* K3AgH4 [Imm2]: N12-SX CBM effective mass 0.67 m_0
* monoclinic Cd3Te5Zn2 [No. 8]: bond-order (force field) Hill-averaged shear modulus G_H 19.48 GPa, VRH Young's modulus 50.82 GPa, isotropic Poisson ratio (VRH) 0.305, longitudinal sound speed in the polycrystalline material 3.433 km s⁻¹, polycrystalline transverse sound velocity 1.819 km s⁻¹, Debye temperature derived from elastic moduli 192.3 K
* orthorhombic Al2CoGa [No. 63], (010)-plane biaxial strain: -1%: r²SCAN unit cell dimension a 2.999 Å, b-axis lattice constant 9.239 Å, cell parameter along the c axis 7.869 Å, crystallographic density D_x 5.564 g/cm³, nearest-neighbor distance averaged over all atoms 2.432 Å, d_min(Al–first shell) 2.414 Å
* orthorhombic Ge3LaPd2RhY2 [No. 38]: LDA formation enthalpy -1.0 eV/atom
* Li3PSe4 [Pmn21], -2.4% biaxial strain in the (010) plane: GGA-PBEsol mean atomic volume 22 Å3/atom
* rhombohedral MnSe8W3 [No. 166]: LDA net magnetization 0.2 Bohr magnetons per atom
* rhombohedral Cd5MgSe6 [No. 146]: HSE calculated E_g (direct) 1.876 eV
* LiCdCl3 [Cmc21]: vdW-DF-C09 (remark: doubtful: it includes the strain energy of another functional's geometry) formation enthalpy -1.7 eV/atom
* rhombohedral Br5CuLi4 [No. 160]: HSE mean atomic volume 25 Å3/atom
* anatase TiO2 [I41/amd], -1.5% uniaxial strain along [100]: optB88-vdW optical absorption threshold at 10 per micron 2.870 eV, reflectance R at λ = 589 nm 24.91 %, refractive index at 589 nm 2.992, extinction coefficient k at 589 nm 0.000, refractive index at 193 nm 2.274, extinction coefficient k at 193 nm 1.282; vs lab value: unstrained TiO2 (anatase, I41/amd): refractive index 2.6 (at 589 nm, single listed index)
* karrooite (MgO5Ti2) [No. 63], [010]–[100] shear strain: +3.6%: GFN1-xTB (tight binding) directionally averaged hole effective mass (harmonic mean) 0.764 m_0, energy difference ΔE with respect to the unstrained lattice 2.588 meV per atom, shear component of the stress tensor 2.316 GPa
* monoclinic AgAuCu4 [No. 12], -1.5% axial strain along [010] at fixed cross-section: LDA DOS within ~0.4 eV of E_F 0.270 states/eV per atom
* orthorhombic Cu5Rh [No. 65]: r2SCAN+SOC mean atomic volume 12 Å3/atom
* tetragonal Ni4Zr3 [No. 139]: r²SCAN formation enthalpy -0.3 eV/atom
* NbMo3Co3 [P-6m2]: PET-OMat-S (machine-learned potential) mean atomic volume 14 Å3/atom
* tetragonal PuSb [No. 123]: LDA net magnetization 2.8 Bohr magnetons per atom; vs lab value: PuSb (Fm-3m): saturation moment per atom 0.34 μB (single crystal, 5 K, SQUID magnetization)
* zinc-blende PoZn: optB88-vdW (remark: without LO-TO splitting) highest optical phonon frequency at Γ 154 cm⁻¹
* Al2Se3S2 [Cm], +2% uniaxial strain along [010]: r2SCAN+D3(BJ) directionally averaged hole effective mass (harmonic mean) 3.405 m_0
* triclinic C32H26P2O4 [No. 2]: r2SCAN+D3(BJ) formation enthalpy -0.2 eV/atom
* hexagonal NaPRb2 [No. 194]: LDA Hill-averaged shear modulus G_H 11.16 GPa, VRH Young's modulus 28.03 GPa, stiffness matrix element C11 37.45 GPa, stiffness matrix element C12 13.69 GPa, stiffness matrix element C13 11.39 GPa
* Si3GeO8 [Immm]: r²SCAN mean atomic volume 8 Å3/atom
* tetragonal MgSTe4Zn4 [No. 119], uniaxial strain ∥ [110]: +4.5%: GGA-PBEsol CBM effective mass 0.11 m_0
* tetragonal CaIn2Te4 [No. 97]: PET-OMat-S (machine-learned potential) K_0 24 GPa
* rhombohedral Al3As7Ga4 [No. 146], under 6 GPa: HSE calculated E_g (direct) 2.580 eV, directionally averaged hole effective mass (harmonic mean) 0.210 m_0